rock-salt CsCl (Fm-3m) was studied in PBE, where its atomic volume equals 44.0 Å³ per atom. Measurements on CsCl (Fm-3m) find a volume of 43.24 Å³/atom (diffraction). Within PET-MAD-S 1.6+D3(BJ) (machine-learned potential), YAlN2 (R-3m) is found to have a heat of formation of -1.59 eV atom⁻¹. Pd2GeSi (P4/mmm) was studied in PBE, where its length of lattice vector a equals 2.991 Å, its c equals 6.927 Å, its density equals 8.401 g/cm³, its average nearest-neighbor distance equals 2.652 Å and its shortest nearest-neighbor distance equals 2.560 Å. Within r2SCAN, the (010) face of SiO2 (Cc) (8.7-Å-thick slab) is found to have an average nearest-neighbor distance of 1.569 Å, a slab thickness between the outermost nuclei of 7.273 Å and a shortest nearest-neighbor distance of 1.527 Å.